DFT results

Q: What does PBE give for CdHgZnTe3 (space group P3m1)?
A: The volume per atom is 34.2 A^3/atom.

Task: estimate the PBE result for W3AlC2 (space group P63/mmc) (+2.25% biaxial strain in the (0001) plane).
Answer: computed band gap 0.00 eV

Q: What does PBE give for Na2PtH4 (space group #139) (+1.5% isotropic strain within the (100) plane) (remark: doubtful)?
A: The hole conductivity effective mass (directional harmonic mean) is 2.242 mₑ.

Task: estimate the HSE06@PBE result for K2LiBiCl6 (space group P4/mmm).
Answer: computed band gap 2.17 eV

Q: What does PBE give for TaNbP2 (space group Pc)?
A: The computed band gap is 0.00 eV.

Measurements on NaO4I (I41/a) at ambient pressure find a highest zone-centre phonon of 847.3 cm⁻¹ (powder, 293 K, Raman).
Q: What does PBE give for tetragonal scheelite NaO4I (at 6 GPa) (remark: without LO-TO splitting)?
A: The highest phonon wavenumber at q = 0 (without LO–TO splitting) is 814 cm-1.

Q: What does r²SCAN give for an ultrathin sheet of PtSe2 (uniaxial strain of +0.5% in the sheet plane, transverse to the shortest primitive vector)?
A: The hole conductivity effective mass (directional harmonic mean) is 3.394 mₑ, the energy relative to the unstrained structure is 0.220 meV atom⁻¹ and the uniaxial membrane stress (negative in compression) is 0.380 N/m.

In the lab, unstrained Si3N4 (phase not stated) shows a density of 3.1 g/cm³ (bulk).
Task: estimate the PBE result for willemite-II Si3N4 (space group I-43d) (+0.8% uniaxial strain along [001]).
Answer: ρ 3.403 g/cc, mean distance to the closest neighbouring atom 1.756 Å, minimum first-shell distance around Si 1.756 Å, maximum first-shell Si–neighbour separation r_max 1.758 Å and average strain perpendicular to the loading direction -0.273 %